Calculated properties

1. In2KCsSb2Te2 [P-1]: r²SCAN+rVV10 V/N 39 Å³ per atom
2. Ir [C2/m], no spin: DFT (r2SCAN) V/N 15 Å³ per atom; vs lab value: Ir (Fm-3m): volume = 14.15 Å³/atom (diffraction)
3. Cr3B2 [Cmmm]: DFT (r2SCAN) V/N 9 Å³ per atom
4. NaDyO2 [I41/amd], (100) surface, against: CdTe: r²SCAN+rVV10 (remark: 4f levels left out) E_vac − E_VBM (semilocal DFT) 4.89 eV, EA (semi-local DFT) 0.01 eV
5. VCsF3 [P63/mmc]: r²SCAN+U V/N 18 Å³ per atom
6. CoLiSi2O6 [C2/c]: DFT (r2SCAN) shear modulus 90 GPa, E 226 GPa
7. V5B6 (0 0 1) surface [I41/amd]: DFT (r2SCAN) E_surf 3.9 J/m²
8. In3W4Se11 [P-3]: vdW-DF3-opt2 net magnetization 0.0 μB per atom
9. Sc2CuSi [P21/m]: r²SCAN+rVV10 maximum atomic magnetic moment μ_max 0.20 Bohr magnetons, volume magnetization μ0M 0.13 T, magnitude of the spin polarization at the Fermi level 37 %, E(lowest non-FM order) − E(FM) 11 meV per magnetic atom
10. AlGa11O18 [P3]: r²SCAN+rVV10 shear modulus 109 GPa, E 285 GPa
11. Hf2N2Po [P-4m2]: DFT (r2SCAN) formation enthalpy -1.5 eV/atom
12. SnCd2SiP4 (1 1 0) surface [I-4]: DFT (r2SCAN) E_surf 0.8 J/m²
13. CrTi2O6 [P42/mnm]: DFT (r2SCAN) (remark: the magnetic order is undecided) net magnetization 0.2 μB per atom
14. GaScS3 [P31c]: r²SCAN+rVV10 interlayer sliding barrier 0.45 meV Å⁻²
15. NbS2Br2 [C2/m]: G₀W₀@r²SCAN (with r²SCAN's spin-orbit coupling added) calculated lowest direct energy gap at the G0W0 level including spin–orbit interaction 2.83 eV, calculated G0W0+SOC direct–fundamental gap difference 0.02 eV
16. Mn6HgO13 [R-3]: r²SCAN+U calculated energy band gap 1.4 eV
17. HfN [P63/mmc]: DFT (r2SCAN) shear modulus 190 GPa, E 463 GPa; vs lab value: HfN (Fm-3m): shear modulus = 141 GPa (isotropic average); HfN (rock salt, Fm-3m): Young's modulus = 411 GPa
18. BeIr2Si [Fm-3m], H_i: DFT (r2SCAN) H–host binding energy for a single guest atom -1.96 eV, relaxation volume Ω_rel of an interstitial hydrogen atom 4.7 Å³, net spin moment change of the simulation cell after inserting one hydrogen atom 0.00 Bohr magnetons
19. V2Ti3Si3 (21-30) surface [P63/mcm]: DFT (r2SCAN) work function 4.2 eV
20. Cr3Fe2O12 (0 0 1) surface [P21/c]: r²SCAN+U+rVV10 E_surf 0.5 J/m²
21. RuSc2 [I4/mmm]: DFT (r2SCAN) incompressibility 87 GPa
22. Hf2PaO2N3 [Cmcm]: hybrid DFT (HSE06) net magnetization 0.0 μB per atom
23. Ga2HgO4 (2 0 1) surface [C2/m]: DFT (r2SCAN) ionization energy 7.1 eV
24. Ta3NbNi2 [Fmm2], (101) surface, no spin: DFT (r2SCAN) E_surf 2.8 J/m²